Simulation summary

CuFe2S3 [Imm2] / DFT-r2SCAN / formation energy from the elements -0.52 eV atom⁻¹
KBe2F5 [C2/c] / r²SCAN+rVV10 / atomic volume 12.4 Å³ per atom
Li₂Fe₃RuO₈ [C2/m] / a test of r²SCAN+U's magnetic order (no splitting calculated) / mean altermagnetic spin-splitting energy calculated with the HSE06 hybrid functional 0.000 eV
ThMgNi₄ [F4̄3m] / DFT-r2SCAN / calculated bandgap energy 0.00 eV
CaCo₃(P₂O₇)₂ [P2₁/c] / r²SCAN+U / formation energy from the elements -2.38 eV atom⁻¹
CaBiO₂Cl [Amm2] / r²SCAN+rVV10 / formation energy from the elements -2.25 eV atom⁻¹
SrZn₂P₂ [P3̄m1] / G0W0 with the Wannier-Mott model (from r²SCAN) (remark: with the Wannier-Mott model standing in for that equation, estimated for the indirect exciton, with the direct one at 1.85 eV) / calculated optical energy gap from BSE on top of G0W0 1.65 eV [measured: optical gap = 1.7 eV (an indirect gap, at an unstated temperature, from a diffuse-reflectance Tauc plot, on a powder)]
Ba(NH2)2 [I4mm] / DFT-r2SCAN / calculated bandgap energy 2.86 eV